Compound; Space group; System; Functional; Remark; Result; observed
Y8SbAs3Te4; R-3m; neutral missing As atom (VAs), 32-atom simulation cell; r²SCAN+SOC; -; near-Fermi-level density of states (DOS, window half-width ≈ 0.4 eV) 0.419 states/eV per atom; -
Pt5Ag3; Cm; neutral missing Pt atom (VPt) (site 3 of 3), 32-atom simulation cell; GGA-PBEsol; -; near-Fermi-level density of states (DOS, window half-width ≈ 0.4 eV) 0.766 states/eV per atom; -
BeCuSeTe; Cc; -; r2SCAN meta-GGA; -; "near-Fermi-level density of states (DOS, window half-width ≈ 0.4 eV) 0.545 states/eV per atom; Be2SeTe–Cu2SeTe mixing energy (I-42d endmembers as reference) 45.91 meV atom⁻¹"; -
Heusler MnCo2Si; Fm-3m; Nb-on-Si substitution (NbSi), 1/8 substitution; HSE06 hybrid DFT; -; "near-Fermi-level density of states (DOS, window half-width ≈ 0.4 eV) 0.328 states/eV per atom; spin polarization near the Fermi level 4.87 %; total magnetization of the cell 41.26 μB; largest atomic spin magnetic moment 3.549 μB"; -
Ca4RhPd3; P4/mmm; neutral antisite Rh on the Pd sublattice (RhPd) (site 1 of 3), 32-atom simulation cell; GGA-PBEsol; -; near-Fermi-level density of states (DOS, window half-width ≈ 0.4 eV) 0.400 states/eV per atom; -
Mg3AuAg2; P-3m1; neutral missing Ag atom (VAg) (site 1 of 3), 36-atom simulation cell; r2SCAN meta-GGA; doubtful; near-Fermi-level density of states (DOS, window half-width ≈ 0.4 eV) 0.264 states/eV per atom; -
Nb2Ni2GeSi; Pmc21; -; HSE12; -; near-Fermi-level density of states (DOS, window half-width ≈ 0.4 eV) 0.363 states/eV per atom; -
Ag7Cu; P-1; neutral antisite Cu on the Ag sublattice (CuAg) (site 1 of 4), 24-atom simulation cell; GGA-PBEsol; doubtful: the k-mesh, or the interpolation on it, may be too coarse; near-Fermi-level density of states (DOS, window half-width ≈ 0.4 eV) 0.251 states/eV per atom; -
WMo3; Pm-3n; -; r²SCAN+SOC; -; near-Fermi-level density of states (DOS, window half-width ≈ 0.4 eV) 0.543 states/eV per atom; -
CuGeAsS; R3m; P substituting for As, 25% P; r²SCAN+D3(BJ)+SOC; -; near-Fermi-level density of states (DOS, window half-width ≈ 0.4 eV) 0.089 states/eV per atom; -
Y4SnN2S; P-6m2; Te-on-S substitution (TeS), 1/4 substitution; r²SCAN+SOC; -; near-Fermi-level density of states (DOS, window half-width ≈ 0.4 eV) 0.325 states/eV per atom; -
Ba5TaN4F2; Amm2; neutral Ba vacancy (4-fold site), 36-atom cell; HSE06 hybrid DFT; -; near-Fermi-level density of states (DOS, window half-width ≈ 0.4 eV) 0.113 states/eV per atom; -
Zr2ZnN; R-3m; Hf-on-Zr substitution (HfZr), 1/14 substitution; AM05; -; near-Fermi-level density of states (DOS, window half-width ≈ 0.4 eV) 0.498 states/eV per atom; -
ordered Hf0.5Zr0.25Ti0.25Se2; P2/m; -; rVV10; -; near-Fermi-level density of states (DOS, window half-width ≈ 0.4 eV) 0.216 states/eV per atom; -
Ca2Au4Zn3Ga; C222; -; v2-sregTM; -; near-Fermi-level density of states (DOS, window half-width ≈ 0.4 eV) 0.431 states/eV per atom; -
Hf3NbMo2N6; R3; W-on-Hf substitution (WHf) (site 3 of 3), 1/12 substitution; HSE06 hybrid DFT; -; near-Fermi-level density of states (DOS, window half-width ≈ 0.4 eV) 0.164 states/eV per atom; -
CsCoCl3; P63/mmc; -; DFT-LDA; -; "near-Fermi-level density of states (DOS, window half-width ≈ 0.4 eV) 0.700 states/eV per atom; spin polarization near the Fermi level -77.49 %; largest atomic spin magnetic moment 2.367 μB"; ordered moment = 3.11 μB (for Co, extrapolated to 0 K, by neutron diffraction, on a single crystal)
TiCoAl; P63/mmc; Zn-on-Al substitution (ZnAl) (site 1 of 2), 1/12 substitution; r²SCAN+rVV10; doubtful: the average over energy may be far from the value at the Fermi level itself, and can even change the other way; near-Fermi-level density of states (DOS, window half-width ≈ 0.4 eV) 0.365 states/eV per atom; -
Hf4Ti3N7; R3m; -; AM05; -; near-Fermi-level density of states (DOS, window half-width ≈ 0.4 eV) 0.360 states/eV per atom; -
La2Ir3PtSn4; P-4m2; neutral missing Sn atom (VSn) (site 3 of 3), 30-atom simulation cell; HSE06 hybrid DFT; -; near-Fermi-level density of states (DOS, window half-width ≈ 0.4 eV) 0.510 states/eV per atom; -
Sr2MnO3F; P4/nmm; K-on-Sr substitution (KSr) (next to 5 F and 4 O), doped with 12.5% potassium; GGA-PBEsol; not the ground state; "near-Fermi-level density of states (DOS, window half-width ≈ 0.4 eV) 0.195 states/eV per atom; spin polarization near the Fermi level 87.56 %; total magnetization of the cell 14.98 μB; largest atomic spin magnetic moment 3.188 μB"; -
Mg5Al9; R-3m; neutral missing Al atom (VAl) (site 3 of 3), 56-atom simulation cell; mBEEF; -; near-Fermi-level density of states (DOS, window half-width ≈ 0.4 eV) 0.396 states/eV per atom; -
SrYPt2P2; P-3m1; -; r²SCAN+SOC; -; near-Fermi-level density of states (DOS, window half-width ≈ 0.4 eV) 0.298 states/eV per atom; -
Pt6GaGe; I-42m; neutral Ga vacancy, 32-atom cell; r2SCAN meta-GGA; -; near-Fermi-level density of states (DOS, window half-width ≈ 0.4 eV) 0.560 states/eV per atom; -